Computed values

r2SCAN run on Bi2InSbSe6, 2D sheet (remark: doubtful) finished: EA = 4.65 eV
PBE+D3 run on Mg3Bi2S2Cl8 in C2/m finished: volume per atom = 25.2 Å^3/atom
SCAN run on Pb2HfTiO6 in P4mm finished: m_h* (harmonic average over directions) = 0.568 m₀
MACE-MPA-0 (machine-learned potential) run on Ge2ZrHfO6 in P4/mmm (remark: without LO-TO splitting) finished: highest phonon wavenumber at q = 0 (without LO–TO splitting) = 795 cm^-1
WC run on ordered PdIn0.5Al1.5 in Fmm2, biaxial ε_∥ = +2%, (100) plane finished: theoretical energy gap = 0.00 eV
MS2 run on fluorite-type AuGa2 finished: volume per atom = 18.7 Å^3/atom [experiment: volume 18.57 Å³/atom (diffraction)]
PET-OMAD-S (machine-learned potential) run on ZnTe5 in Pmna (remark: without LO-TO splitting) finished: highest phonon wavenumber at q = 0 (without LO–TO splitting) = 166 cm^-1
PBE run on beta-cobalt metal finished: C12 = 170.2 GPa, C44 = 142.7 GPa, maximum local spin moment = 1.683 μ_B, ν_H = 0.292, longitudinal sound speed in the polycrystalline material = 6.212 km s⁻¹, transverse wave speed c_T in a polycrystalline solid = 3.364 km s⁻¹ [experiment: C12 160 GPa (298 K), C44 92 GPa (298 K), Poisson's ratio 0.337 (β (fcc), 298 K); Co (P63/mmc): transverse speed of sound 3.049 km/s (298 K); Co (cubic close-packed (fcc), nanocrystalline, Fm-3m): ordered moment 1.8 μB (film, 21.6 nm, for Co, 300 K, SQUID magnetometry); Co (hcp, P63/mmc): longitudinal speed of sound 5798 m/s (polycrystal)]